Calculated properties

crystal, symmetry, case, method, remark, result, lab value
In2PAs, "R-3m, No. 166", -, PET-OMat-S (machine-learned potential), -, elastic constant C44 37.73 GPa; Poisson's ratio (Hill average) 0.298; longitudinal speed of sound in a polycrystal 3.950 km/s; transverse speed of sound in a polycrystal 2.118 km/s; elastic Debye temperature 249.6 K, -
wurtzite HgTe, -, in the unit cell of CdTe, MACE-MPA-0 (machine-learned potential), -, elastic constant C44 11.17 GPa; Poisson's ratio (Hill average) 0.338; longitudinal speed of sound in a polycrystal 2.674 km/s; transverse speed of sound in a polycrystal 1.323 km/s; elastic Debye temperature 132.8 K, "unstrained HgTe (F-43m): Poisson's ratio 0.344 (isotropic average of measured elastic constants), longitudinal speed of sound 2.76 km/s (298 K), Debye temperature 141 K (from elastic constants, from ultrasonic elastic constants)"
B2NP, "P-6m2, No. 187", -, rVV10, -, elastic constant C44 7.18 GPa; Poisson's ratio (Hill average) 0.305, -
Ba2SnPbO6, "P4/mmm, No. 123", -, MACE-MPA-0 (machine-learned potential), -, elastic constant C44 58.85 GPa; Poisson's ratio (Hill average) 0.258; longitudinal speed of sound in a polycrystal 5.183 km/s; transverse speed of sound in a polycrystal 2.959 km/s; elastic Debye temperature 391.8 K, -
Ga2PAs, "R3m, No. 160", -, GFN1-xTB (tight binding), -, elastic constant C44 29.95 GPa; Poisson's ratio (Hill average) 0.273; Vickers hardness (empirical estimate) 5.070 GPa; longitudinal speed of sound in a polycrystal 4.948 km/s; transverse speed of sound in a polycrystal 2.765 km/s; elastic Debye temperature 321.4 K, -
CsCl-type LuHg, Pm-3m, -, DFT (PBE), -, "elastic constant C44 40.64 GPa; Drude plasma energy (mean over directions) 5.137 eV; resistivity times mean free path, ρλ (mean over directions) 12.14 10⁻¹⁶ Ω m²; Poisson's ratio (Hill average) 0.321; longitudinal speed of sound in a polycrystal 2.923 km/s; transverse speed of sound in a polycrystal 1.500 km/s", -
ScTl3C3, "P63/mmc, No. 194", -, PET-OMat-S (machine-learned potential), -, elastic constant C44 27.42 GPa, -
β-Zr2N2S, -, -, PET-MAD-S 1.6 (machine-learned potential), -, elastic constant C44 52.31 GPa; Poisson's ratio (Hill average) 0.341; longitudinal speed of sound in a polycrystal 6.531 km/s; transverse speed of sound in a polycrystal 3.211 km/s; elastic Debye temperature 439.2 K, -
In2CS, P3m1, -, DFT-LDA, doubtful, elastic constant C44 19.32 GPa; Poisson's ratio (Hill average) 0.319; longitudinal speed of sound in a polycrystal 4.633 km/s; transverse speed of sound in a polycrystal 2.389 km/s; elastic Debye temperature 292.0 K, -
Ag2TaNbO6, "R3, No. 146", -, SevenNet-0 (machine-learned potential), -, elastic constant C44 14.79 GPa; Poisson's ratio (Hill average) 0.426; longitudinal speed of sound in a polycrystal 4.420 km/s; transverse speed of sound in a polycrystal 1.588 km/s; elastic Debye temperature 230.2 K, -
Sc2GaAlO6, P-6m2, -, MACE-MPA-0 (machine-learned potential), -, elastic constant C44 117.2 GPa; Poisson's ratio (Hill average) 0.284; longitudinal speed of sound in a polycrystal 8.311 km/s; transverse speed of sound in a polycrystal 4.564 km/s; elastic Debye temperature 681.3 K, -
Ti3Nb3Al2C4, "P3m1, No. 156", -, PET-MAD-S 1.6 (machine-learned potential), -, elastic constant C44 152.6 GPa, -
PdFe, R-3m, -, EAM (force field), -, elastic constant C44 46.03 GPa; Poisson's ratio (Hill average) 0.361; longitudinal speed of sound in a polycrystal 4.888 km/s; transverse speed of sound in a polycrystal 2.282 km/s; elastic Debye temperature 323.1 K, -
ReMoO6, "P4/mbm, No. 127", -, PET-OMat-S (machine-learned potential), -, elastic constant C44 65.49 GPa; Poisson's ratio (Hill average) 0.210; longitudinal speed of sound in a polycrystal 7.416 km/s; transverse speed of sound in a polycrystal 4.491 km/s; elastic Debye temperature 617.2 K, -
ScInN2, "P3m1, No. 156", at a pressure of 5 GPa, DFT (PBEsol), -, elastic constant C44 50.85 GPa; transverse speed of sound in a polycrystal 2.786 km/s; elastic Debye temperature 385.7 K, -
CsV2P2, "I4/mmm, No. 139", -, PET-OMat-S (machine-learned potential), -, elastic constant C44 19.85 GPa; Poisson's ratio (Hill average) 0.258; longitudinal speed of sound in a polycrystal 3.950 km/s; transverse speed of sound in a polycrystal 2.257 km/s; elastic Debye temperature 259.7 K, -
Cd4SSe2Te, "P3m1, No. 156", -, PET-OMat-S (machine-learned potential), -, elastic constant C44 13.84 GPa; Poisson's ratio (Hill average) 0.337; longitudinal speed of sound in a polycrystal 3.504 km/s; transverse speed of sound in a polycrystal 1.737 km/s; elastic Debye temperature 185.9 K, -
cubic Laves phase ZrFe2, -, -, r2SCAN meta-GGA, -, elastic constant C44 95.35 GPa; largest spin moment on one atom 2.514 μB; Poisson's ratio (Hill average) 0.238; longitudinal speed of sound in a polycrystal 5.753 km/s; transverse speed of sound in a polycrystal 3.373 km/s; elastic Debye temperature 452.3 K, "ordered moment 1.56 μB (MgCu2 type, for Fe), Poisson's ratio 0.26 (polycrystal, derived from the sound-velocity E and G of Okada et al.), longitudinal speed of sound 5.67 km/s (on a polycrystal), transverse speed of sound 3.142 km/s (polycrystal, 99.1% dense, ultrasonic), Debye temperature 432 K (polycrystal, from elastic constants, from sound velocities)"
InGa3S4, "P3m1, No. 156", -, PET-OMat-S+D3(BJ) (machine-learned potential), -, elastic constant C44 11.20 GPa; Poisson's ratio (Hill average) 0.231, -
ScGa2AlO6, "P-6m2, No. 187", -, MACE-MPA-0 (machine-learned potential), -, elastic constant C44 78.68 GPa; Poisson's ratio (Hill average) 0.350; longitudinal speed of sound in a polycrystal 7.253 km/s; transverse speed of sound in a polycrystal 3.482 km/s; elastic Debye temperature 525.5 K, -
LiPt, "Pm-3m, No. 221", -, DFT (PBE), -, elastic constant C44 68.04 GPa; Poisson's ratio (Hill average) 0.313; longitudinal speed of sound in a polycrystal 3.643 km/s; transverse speed of sound in a polycrystal 1.901 km/s; elastic Debye temperature 270.5 K, -
Ti2CoCu, P4/mmm, -, PET-OMat-S (machine-learned potential), -, elastic constant C44 37.69 GPa; Poisson's ratio (Hill average) 0.409; longitudinal speed of sound in a polycrystal 5.204 km/s; transverse speed of sound in a polycrystal 2.038 km/s; elastic Debye temperature 286.6 K, -
Sr2RuTaO6, "P4/mmm, No. 123", -, SevenNet-l3i5 (machine-learned potential), -, elastic constant C44 54.44 GPa; Poisson's ratio (Hill average) 0.322; longitudinal speed of sound in a polycrystal 6.146 km/s; transverse speed of sound in a polycrystal 3.152 km/s; elastic Debye temperature 446.0 K, -
AgCuCl2, "R3m, No. 160", -, DFT (PBEsol), -, elastic constant C44 -5.60 GPa, -